| Formula | Symmetry | System | Functional | Remark | Result | observed |
|---|---|---|---|---|---|---|
| La4BiTe7 | P-4m2 | neutral lanthanum vacancy (next to 9 Te), supercell size: 24 atoms | HSE06 hybrid DFT | - | DOS near EF (about ±0.4 eV) 0.323 states/eV per atom | - |
| Si4CGe3 | P3m1 | (11-20) surface, 9.2 Å film | HSE06 hybrid DFT | - | valence band maximum below the vacuum level 5.09 eV | - |
| LaPdAg2In4 | R-3m | (10-10) surface, 6.7 Å film | DFT (PBEsol) | - | calculated energy gap 0.00 eV | - |
| USi3 | Pm-3m | - | DFT (PBEsol) | - | average volume per atom 15.8 A^3/atom | volume = 16.44 Å³/atom (diffraction) |
| YRuRhSn | F-43m | - | rMGGAC | - | DOS near EF (about ±0.2 eV) 0.138 states/eV per atom | - |
| Cd4HgS4Se | P1 | bismuth substitutional on sulfur (site 4 of 4), 1/12 substitution | r2SCAN meta-GGA | - | net μ_spin per cell 1 Bohr magnetons; largest local spin magnetic moment μ_spin 0.271 Bohr magnetons | - |
| InGa4AsSb4 | Cm | neutral copper interstitial defect, supercell size: 30 atoms | N12 | - | calculated occupied-unoccupied gap 0.000 eV | - |
| InMnVF6 | P312 | neutral oxygen interstitial defect, 27-atom cell, μi = μi(pure element) | r²SCAN+rVV10 | doubtful: the reference from which the result counts may be unsound | formation energy E_f -2.22 eV | - |
| Hf3NbC4 | Cmmm | - | DFT (PBEsol) | - | DOS near EF (about ±0.4 eV) 0.234 states/eV per atom | - |
| BaAgBi (100) | P4/nmm | film thickness 10.0 Å | HISS+SOC | doubtful: the gap is so narrow that the bands may be crossed or inverted | calculated minimum direct band gap 0.101 eV | - |
| Ge2O3 | R-3 | - | rev-vdW-DF2 | - | average volume per atom 13.7 A^3/atom | - |
| Cd2STe | Pmn21 | - | WC | - | calculated largest spacing between adjacent energy levels near the Fermi level 0.241 eV; calculated occupied-unoccupied gap 0.241 eV | - |